Computed values

crystal  space group  system  theory  remark  result  experiment
Ca3Cd2Ge4  C2/m  -  SevenNet-0 (machine-learned potential)  without LO-TO splitting  top zone-centre optical mode 192 1/cm  -
Ge7S5Se2  R-3m  at 4 GPa  DFT-PBEsol  -  V/N 18.7 Å3/atom  -
tetragonal iron indium oxide (FeInO4)  #109  in the FeAlO4 lattice  DFT-HSE06  -  computed E_g^dir 2.036 eV; maximum local spin moment 2.307 Bohr magnetons  -
tetragonal hafnium tin oxide (HfSnO4)  #119  -  HSE06+BSE  -  binding energy of the first direct exciton 0.461 eV; lowest dipole-allowed exciton energy 4.723 eV; RI at 589 nm (incl. excitons) 2.062  -
orthorhombic ordered In0.25Ga0.75As0.25Sb0.75  #38  in the InAl3AsSb3 lattice  DFT-r2SCAN  -  mean distance to the closest neighbouring atom 2.593 Å; average Ga-site bond length (4 nearest neighbors) 2.641 Å  -
monoclinic Nb10PdPt intermetallic  #12  -  DFT-PBEsol  -  lowest optical phonon frequency at Γ (imaginary shown as negative) -44.22 1/cm  -
tetragonal calcium orthostannate (Ca2SnO4)  #139  at 16 GPa  WC  -  V/N 12.4 Å3/atom  Ca2SnO4 (Pbam) at ambient pressure: volume 13.02 Å³/atom (diffraction)
monoclinic BiYSr2O2Te3  #8  biaxial ε_∥ = +2.4%, (001) plane  DFT-HSE06  -  computed bandgap energy 2.45 eV  -
monoclinic NiAl2 intermetallic  #12  biaxial ε_∥ = -0.75%, (100) plane  DFT (LDA)  -  V/N 12.9 Å3/atom  -
trigonal In2Mg2O3Te2  #164  -  rev-vdW-DF2  -  V/N 18.5 Å3/atom  -
rhombohedral NpNi2 intermetallic  #166  under uniaxial strain of +1.5% in the [0001] direction  DFT-r2SCAN  -  net magnetization 0.00 μ_B/atom  unstrained NpNi2 (Fd-3m): saturation moment per atom 0.4 μB
hexagonal hafnium zirconium ruthenium antimonide (Hf3Zr3RuSb2)  #189  -  PET-MAD-S 1.6 (machine-learned potential)  -  enthalpy of formation -0.67 eV atom⁻¹  -
RuIr3O8  Immm  -3% biaxial strain in the (100) plane  vdW-DF  -  DOS near E_F (about ±0.4 eV) 0.484 states/eV per atom; strain energy 28.75 meV atom⁻¹; average in-plane stress (σ_xx + σ_yy)/2 (tensile > 0) -14.43 GPa  -
Ta5CN4  R-3m  at 1.5 GPa  DFT-PBEsol  -  DOS near E_F (about ±0.2 eV) 0.371 states/eV per atom  -
monoclinic tungsten aluminum oxide (WAlO4)  #8  -  SCAN  -  DOS near E_F (about ±0.4 eV) 0.179 states/eV per atom  -
monoclinic ordered Zn0.6Cd0.2Hg0.2Se0.2Te0.8  #6  -  DFT (LDA)  doubtful: the gap is so narrow that the bands may be crossed or inverted  computed E_g^dir 0.020 eV  -